Compound	Symmetry	System	lab value	Theory	Remark	Result
spinel CdCr2O4	Fd-3m, No. 227	-	a = 8.589 Å (cubic spinel, single crystal, 10 K, x-ray diffraction)	DFT-HSE06	-	lattice parameter a 8.598 Å
alpha-CsCl	Pm-3m, No. 221	-	refractive index = 1.64 (cubic, single crystal, at 589 nm, 298 K)	r²SCAN0	of the electrons alone, at long wavelengths	refr. index 1.62; birefringence δ 0.000
orthorhombic Rh2Si	Pnma, No. 62	-	-	BLYP	-	spin moment at the Rh site 0.00 Bohr magnetons
Pb2NbO2(SeO3)2Cl	P21	on the r2SCAN structure	Pb2NbO2(SeO3)2Cl (monoclinic): band gap = 3.67 eV	an optimally tuned hybrid with spin-orbit coupling	-	calculated bandgap 4.13 eV
KZn4(BO3)3	P2/c	on the r2SCAN structure	-	G0W0@PBE	-	calculated minimum direct band gap 5.69 eV
A15 V3Ir	Pm-3n	-	volume = 13.70 Å³/atom (diffraction)	DFT-r2SCAN	-	V/N 13.5 Å³/atom
trigonal Mn4Nb2O9	P-3c1, No. 165	-	-	r²SCAN0	-	calculated bandgap 4.77 eV
bixbyite Sc2O3	-	structure relaxed at the r²SCAN level	band gap = 6.3 eV	HSE06 with spin-orbit coupling	-	calculated minimum direct band gap 5.68 eV